## cubic Cs3Sb (Fm-3m), +2.4% uniaxial strain along [110]
HSE06@PBE results
calculated VBM–CBM gap: 1.4 eV
experiment: unstrained Cs3Sb (DO3, Fm-3m): band gap = 1.6 eV

## AlB$_{3}$N$_{4}$ (#44), P = 1.5 GPa
PBE+D2 results
calculated VBM–CBM gap: 2.1 eV

## GeO₄SnZn (Pmma)
HSE06 hybrid DFT results
calculated VBM–CBM gap: 0.9 eV

## BiScAl2O6 (P21/c), on the lattice of LuScAl2O6
DFT (PBEsol) results
calculated VBM–CBM gap: 2.0 eV

## VS$_{2}$ (vanadium sulfide), nanosheet, under an in-plane biaxial strain of +2%
DFT (PBE) results
remark: doubtful: the gap is so narrow that the bands may be crossed or inverted
calculated VBM–CBM gap: 0.1 eV

## RhCo$_{3}$ intermetallic (#65), +4.5% [001]/[010] shear strain
DFT (PBE) results
calculated VBM–CBM gap: 0.0 eV

## InGaN$_{2}$ (indium gallium nitride) (#160)
HSE06@PBE results
calculated VBM–CBM gap: 1.2 eV
experiment: In0.5Ga0.5N (alloy, wurtzite, P63mc): band gap = 1.75 eV (film, 295 K, optical absorption)

## ScLuF$_{6}$ (scandium lutetium fluoride) (#10)
r2SCAN meta-GGA results
calculated VBM–CBM gap: 5.4 eV

## Na$_{2}$TaNbO$_{6}$ (sodium tantalum niobium oxide) (#146), +1% axial strain along [0001] at fixed cross-section
DFT (PBE) results
calculated VBM–CBM gap: 2.8 eV

## cubic ZnS, -1.6% uniaxial deformation along [110]
GW (G0W0 from PBE) results
calculated VBM–CBM gap: 3.1 eV
experiment: unstrained ZnS (β, F-43m): band gap = 3.66 eV

## RuFeTe2Se2 (P2/m), +0.5% biaxial strain in the (100) plane
DFT-LDA results
remark: doubtful
calculated VBM–CBM gap: 0.0 eV

## Ga$_{4}$B$_{3}$P$_{7}$ (#8)
HSE06@PBE results
calculated VBM–CBM gap: 1.4 eV

## YNbN$_{2}$S (#187), +1% uniaxial deformation along [0001]
DFT-LDA results
remark: doubtful: the gap is so narrow that the bands may be crossed or inverted
calculated VBM–CBM gap: 0.1 eV

## MgTa$_{2}$O$_{6}$ (magnesium tantalum oxide) (#65)
HSE06@PBE results
calculated VBM–CBM gap: 4.5 eV
experiment: MgTa2O6 (P42/mnm): optical gap = 4.28 eV (at an unstated temperature, from the absorption edge in transmission, on a single crystal)

## Zr$_{2}$CN (#123), in the Ti$_{2}$CN lattice
r2SCAN meta-GGA results
calculated VBM–CBM gap: 0.0 eV

## Fe (Fm-3m)
LAK results
remark: doubtful
calculated VBM–CBM gap: 0.0 eV
experiment: Fe (Im-3m): band gap = 0 eV (a metal, no gap)

## RbYCdN$_{2}$ (rubidium yttrium cadmium nitride) (#46)
HSE06 hybrid DFT results
calculated VBM–CBM gap: 1.1 eV

## In3P2Sb (Imm2), on the lattice of In3As2Sb
DFT (PBEsol) results
calculated VBM–CBM gap: 0.0 eV

## B1 MgSe, +2.4% biaxial strain in (111), no Poisson relaxation
HSE06@PBE results
calculated VBM–CBM gap: 2.5 eV
experiment: unstrained MgSe (zinc blende, F-43m): band gap = 4.05 eV (300 K)

## AgCu$_{3}$O$_{2}$ (silver copper oxide) (#166), P = 16 GPa
DFT (PBE) results
calculated VBM–CBM gap: 0.8 eV

## HfZrTi2O8 (C222), +3% biaxial strain in the (001) plane
DFT (PBE) results
calculated VBM–CBM gap: 2.2 eV

## InGaAsSb (#156), biaxially strained by +1.6% in the (10$\bar{1}$0) plane
DFT-LDA results
calculated VBM–CBM gap: 0.0 eV

## Ag$_{2}$Cu$_{3}$AuSn$_{2}$ intermetallic (#6), biaxially strained by +1% in the (001) plane
PW91+SOC results
calculated VBM–CBM gap: 0.0 eV

## La$_{3}$Ti$_{2}$N$_{3}$O$_{4}$ (#119)
HSE03 results
calculated VBM–CBM gap: 2.0 eV

## GaP (gallium phosphide) (#166), biaxially strained by +1.5% in the (0001) plane
HSE06@PBE results
calculated VBM–CBM gap: 1.6 eV
experiment: unstrained GaP (zincblende, F-43m): band gap = 2.25 eV (300 K)

## Sb$_{2}$Ga$_{2}$P$_{3}$As (#6)
DFT (PBEsol) results
calculated VBM–CBM gap: 0.0 eV

## GeSi2O6 (C222), at 12 GPa
GLLB-SC results
calculated VBM–CBM gap: 8.4 eV

## SbSeBr (#62)
GW (G0W0 from PBE) results
remark: doubtful: the step to a band edge, which was taken from another method's bands, may not hold here
calculated VBM–CBM gap: 1.9 eV
experiment: band gap = 1.92 eV (single crystal, photoconductivity spectrum)

## Pt2PdSi (Pmc21)
DFT (PBEsol) results
calculated VBM–CBM gap: 0.0 eV

## WZ InP
GW (G0W0 from PBE) results
calculated VBM–CBM gap: 1.0 eV
experiment: InP (P63mc): band gap = 1.42 eV (nanostructure, 300 K, photoluminescence)

## ScNbInC (scandium niobium indium carbide) (#186)
WC results
calculated VBM–CBM gap: 0.0 eV

## GeSb$_{2}$Se$_{2}$Te$_{2}$ (#44)
mBJ results
calculated VBM–CBM gap: 0.0 eV